GaTaO4 (space group Cmc21) (+2% equibiaxial strain in (010)) was studied in PET-OMat-S (machine-learned potential), where its V/N equals 13 Å^3/atom.
NaNbS3 (space group R3c) was studied in SevenNet-0+D3(BJ) (machine-learned potential) (remark: without LO-TO splitting), where its highest optical phonon frequency at Γ equals 467 cm^-1.
Within GW (G0W0@PBE), ordered GaTe0.5Se0.5 (space group R3m) is found to have a theoretical minimum vertical band gap of 0.817 eV. As measured, GaTe0.5Se0.5 (alloy, monoclinic, C2/m) has a band gap of 1.8 eV (nanostructure, photoluminescence).
Within rVV10, CrNbS4 (space group P-6m2) (pressure: 2 GPa) (remark: doubtful) is found to have a V/N of 18 Å^3/atom.
GeBiSbTe4 (space group C2/m) was studied in r2SCAN meta-GGA, where its a-axis length equals 26.73 angstrom, its unit-cell parameter b equals 4.304 angstrom, its unit cell dimension c equals 7.526 angstrom, its crystallographic density D_x equals 7.048 g/cm3, its avg. NN distance r_NN equals 2.996 angstrom and its conventional unit-cell parameter β equals 95.79 °.
Within PET-OMAD-S (machine-learned potential), TiB12C2 (space group R-3m) is found to have an elastic stiffness constant C44 of 148.2 GPa, a ν_VRH of 0.194, a longitudinal acoustic velocity (polycrystalline average) of 12.04 km/s, an aggregate shear-wave velocity V_S of 7.417 km/s and a Θ_D (elastic) of 1237 K.
3C-SiC (+0.75% equibiaxial strain in (110)) was studied in PBE+D3(BJ), where its ΔE vs. the undeformed cell equals 2.041 meV per atom and its average in-plane normal stress (+ tensile, − compressive) equals 4.193 GPa.
SnF2 (space group P42/mnm) was studied in DFT (PBE), where its avg. NN distance r_NN equals 2.404 angstrom, its a-axis length equals 5.552 angstrom, its unit cell dimension c equals 3.855 angstrom and its shortest Sn nearest-neighbor distance equals 2.404 angstrom.
CaAg2V2O7 (space group I4/mmm) was studied in r2SCAN meta-GGA, where its magnetic moment equals 0.0 μ_B/atom.
cubic SnTiO3 was studied in DFT (PBEsol), where its V/N equals 12 Å^3/atom.
Within PET-OMat-S (machine-learned potential), MnFe3 (space group P4/mmm) is found to have a V/N of 11 Å^3/atom.
ordered Ba0.5Sr0.5TeO3 (space group Pm) was studied in SevenNet-l3i5+D3(BJ) (machine-learned potential), where its Hill shear modulus equals 21.74 GPa and its aggregate Young's modulus Y (VRH) equals 56.49 GPa.